{"formula": "Fe2IrSi", "sg": "F-43m", "xc": "DFT (r2SCAN)", "density [g/cm³]": 11.31, "energy above competing phases [meV/atom]": 7, "cohesive energy [eV/atom]": 5.65, "states at Fermi level [per eV per atom]": 0.41}
{"formula": "cubic LiAu", "sg": "F-43m, No. 216", "xc": "DFT-PBE", "magnetic moment [μB/atom]": 0.00}
{"formula": "Mn4TaS8", "sg": "P1", "xc": "DFT (r2SCAN)", "formation energy [eV/atom]": -0.95}
{"formula": "orthorhombic SrFeH8", "sg": "Ccce, No. 68", "xc": "DFT (r2SCAN)", "formation energy [eV/atom]": -0.21}
{"formula": "D03 NdMg3", "xc": "DFT (r2SCAN)", "density [g/cm³]": 3.57, "energy above competing phases [meV/atom]": -35, "states at Fermi level [per eV per atom]": 0.48}
{"formula": "alpha-TiCl3", "sg": "R-3", "xc": "r2SCAN+rVV10", "volume [Å³/atom]": 23.4, "measured": "volume = 24.04 Å³/atom (diffraction)"}
{"formula": "cubic LaRhH6", "sg": "F-43m, No. 216", "xc": "hybrid DFT (HSE06)", "calculated least direct gap [eV]": 3.99}
{"formula": "trigonal Tc2OsC", "sg": "P3m1, No. 156", "xc": "DFT (r2SCAN)", "volume [Å³/atom]": 11.9}
{"formula": "CeIr2", "sg": "Fd-3m", "case": "no spin", "xc": "DFT-PBE", "calculated band gap [eV]": 0.00, "measured": "CeIr2 (Fd-3m): band gap = 0 eV (a metal, no gap)"}
{"formula": "trigonal CsV2HS2", "sg": "P-3m1, No. 164", "xc": "r2SCAN+rVV10", "formation energy [eV/atom]": -0.80}
{"formula": "tetragonal La2InGa2", "sg": "P4/mbm, No. 127", "xc": "DFT (r2SCAN)", "formation energy [eV/atom]": -0.71}
{"formula": "monoclinic Ba4SnI5", "sg": "C2/m, No. 12", "xc": "hybrid DFT (HSE06)", "calculated least direct gap [eV]": 0.61}
{"formula": "hexagonal SrIn2P2", "sg": "P6_3/mmc, No. 194", "xc": "hybrid DFT (HSE06)", "magnetic moment [μB/atom]": 0.00}
{"formula": "rhombohedral CaIrF6", "sg": "R-3, No. 148", "xc": "DFT (r2SCAN)", "density [g/cm³]": 4.81, "energy above competing phases [meV/atom]": -63, "cohesive energy [eV/atom]": 4.45}
{"formula": "tetragonal Rb3FeCl5", "sg": "I422, No. 97", "xc": "r2SCAN+U+rVV10", "volume [Å³/atom]": 29.6}
{"formula": "tetragonal TaTc4P2", "sg": "P4_2/mnm, No. 136", "xc": "DFT (r2SCAN)", "formation energy [eV/atom]": -0.39}